DFT results

Within MACE-MPA-0 (machine-learned potential), monoclinic Ge₃Si₅Zr₄ (space group Cm, no. 8) is found to have a bulk modulus K of 131 GPa.

Within PBE, a thin film exposing the (001) face of GeSiTi (with a thickness of about 9 Å, orientation given in the ordered crystal's own axes) is found to have a computed band gap of 0.00 eV.

Within revPBE, a monoclinic BiNaO₂(001) slab (space group C2/c, no. 15) (film thickness 4.8 Å) is found to have an electron affinity of 2.08 eV.

Within r2SCAN, a rhombohedral GeSn(0001) slab (space group R3̄m, no. 166) (14.4 Å thick hydrogen-passivated film) is found to have an ionisation energy of 4.65 eV.

Within PBE, the neutral Al vacancy (next to 6 Al, 2 Ru, 1 Ta and 3 Ti) in orthorhombic Al₈RuTaTi₂ (space group Amm2, no. 38) (36-atom supercell) is found to have a DOS within ~0.4 eV of EF of 0.531 states/eV per atom.

The neutral Mo vacancy in hexagonal HfMoN₂ (space group P6̄m2, no. 187) (32-atom simulation cell, with respect to the elemental phases) was studied in PET-MAD-S 1.6 (machine-learned potential), where its formation energy equals -0.95 eV.

shandite (Ni₃Pb₂S₂) was studied in AM05, where its V/N equals 17.2 Å³ per atom. Measurements on it find a volume of 17.51 Å³/atom (diffraction).

triclinic Ge₅Si₁₀Sn (space group P1, no. 1) was studied in GFN1-xTB (tight binding), where its longitudinal sound velocity vl (polycrystalline) equals 6.177 km s⁻¹, its shear sound speed (polycrystalline) equals 3.384 km s⁻¹ and its θD^el equals 393.8 K.